compound & symmetry & case & theory & volume per atom [Å^3/atom] & measured \\
\hline
PtMo2ReS8 & P3m1 & - & PBE+D3(BJ) & 17.3 & - \\
GeSiO4 & Imm2 & - & TPSS & 19.4 & - \\
Ti2CoCu & P4/mmm & under biaxial strain of -0.5% in the (100) plane & DFT (PBEsol) & 13.3 & - \\
WTi3O8 & Cmmm & - & MACE-MPA-0 (machine-learned potential) & 11.1 & - \\
orthorhombic silicon disulfide & - & - & PET-OMAD-S+D3(BJ) (machine-learned potential) & 22.2 & volume = 24.65 Å³/atom (diffraction) \\
FeB-type TiSi & Pnma & at 10 GPa & SevenNet-0 (machine-learned potential) & 14.0 & - \\
osmium & P63/mmc & pressurized to 6 GPa & DFT (PBEsol) & 13.7 & Os (P63/mmc) at ambient pressure: volume = 13.99 Å³/atom (diffraction) \\
Cd2HgS2Se & P3m1 & - & DFT (PBE) & 27.6 & - \\
Li3SeS2 & P4/mmm & pressurized to 5 GPa & PET-OMat-S (machine-learned potential) & 14.6 & - \\
Ga3PAs2 & P3m1 & ordered, space group P3m1, 33% unlike pairs & PET-MAD-S 1.6+D3(BJ) (machine-learned potential) & 21.6 & - \\
Ba3ZrSn2O9 & P4/mmm & pressurized to 6 GPa & DFT (PBEsol) & 13.8 & - \\
Co4Pt3Pd & Pmmm & at 8 GPa & DFT (PBEsol) & 12.5 & - \\
hafnium silicate & Fmmm & under biaxial strain of +1.2% in the (100) plane & DFT (PBEsol) & 23.7 & unstrained HfSiO4 (I41/amd): volume = 10.73 Å³/atom (diffraction) \\
calcium metavanadate & C2/m & pressurized to 6 GPa & DFT (PBE) & 11.9 & - \\
Cd2MnSeTe2 & Imm2 & -1% biaxial strain in the (001) plane & MACE-MPA-0 (machine-learned potential) & 32.8 & - \\
BaSr2Cr2O6 & I4/mmm & - & PBE+U & 14.9 & - \\